Calculated properties

In experiments on RuSe2 (Pa-3), the volume is 17.42 Å³/atom (diffraction).
Q: What does PET-OMAD-S (machine-learned potential) give for RuSe2 in Pa-3?
A: The average volume per atom is 17.2 Å3/atom.

Task: estimate the PBEsol result for rhombohedral MgTiS3 in R-3, rhombohedral.
Answer: bulk elastic modulus 79 GPa

Q: What does PBEsol give for calcite-type ScBO3 (at 4.5 GPa)?
A: The calculated band gap E_g is 4.33 eV.

Q: What does PBE give for tetragonal NiCuIn in I4mm, tetragonal?
A: The DOS near E_F (about ±0.2 eV) is 0.481 states/eV per atom and the ⟨v_F⟩ is 6.921 10⁵ m/s.

Q: What does PBE give for tetragonal ordered Rb0.5K0.5H in P4/mmm, tetragonal?
A: The G_VRH is 9.39 GPa, the VRH Young's modulus is 22.51 GPa, the largest normal-mode wavenumber at the simulation cell's Brillouin-zone center is 621.2 1/cm, the energy of mixing ΔE_mix (reference states: KH and RbH, both in space group Fm-3m) is 8.493 meV per atom, the Hill-averaged Poisson ratio is 0.199 and the longitudinal sound velocity v_l (polycrystalline) is 3.481 km/s.

Q: What does LDA give for monoclinic AuCuAl2 in P2/m, monoclinic?
A: The average volume per atom is 14.5 Å3/atom.

Task: estimate the r2SCAN result for trigonal Nb2C in P-3m1, trigonal.
Answer: DOS near E_F (about ±0.2 eV) 0.332 states/eV per atom, direction-averaged Drude plasma frequency 3.105 eV, unscreened plasma energy in the basal plane 3.006 eV, Drude plasma frequency for light polarized along c 3.295 eV, product of resistivity and electron mean free path, averaged over directions 25.58 10⁻¹⁶ Ω m² and ρ_0λ within the basal plane 27.12 10⁻¹⁶ Ω m²

Task: estimate the r2SCAN+D3(BJ)-ATM result for tetragonal Hf2Ge in I4/mcm, tetragonal (at 9 GPa).
Answer: ρλ along the c-axis 11.09 10⁻¹⁶ Ω m²

Task: estimate the PBEsol result for LuNiSb in F-43m (on the lattice of TiNiSb).
Answer: mean nearest-neighbour distance 2.543 Å and average distance from the Lu site to its 4 nearest neighbors 2.543 Å

Task: estimate the PBEsol result for tetragonal Ti3SiCN3 in P4mm, tetragonal (remark: without LO-TO splitting).
Answer: highest phonon wavenumber at q = 0 (without LO–TO splitting) 671 1/cm

Task: estimate the PBE result for hexagonal ordered Ta0.5Nb0.5C in P-6m2, hexagonal (remark: doubtful: it includes the strain energy of another functional's geometry).
Answer: formation energy -0.48 eV/atom

Q: What does r2SCAN give for RuPtAgGa in F-43m (remark: without LO-TO splitting)?
A: The highest phonon wavenumber at q = 0 (without LO–TO splitting) is 210 1/cm.

When NaBr (Fm-3m) is measured, the band gap is 7.5 eV (NaCl structure, approximate value).
Q: What does r2SCANh give for rocksalt NaBr?
A: The calculated band gap E_g is 5.65 eV.

Q: What does PET-MAD-S 1.6+D3(BJ) (machine-learned potential) give for tetragonal B3N2As in I-4m2, tetragonal (-3% uniaxial strain along [100])?
A: The average volume per atom is 7.8 Å3/atom.

Task: estimate the MS2 result for rhombohedral ordered Cd0.5Zn0.5S0.5Se0.5 in R3m, rhombohedral.
Answer: average volume per atom 23.9 Å3/atom

Q: What does LDA give for trigonal NbTa2 in P-3m1, trigonal?
A: The DOS near E_F (about ±0.2 eV) is 1.315 states/eV per atom and the ⟨v_F⟩ is 3.889 10⁵ m/s.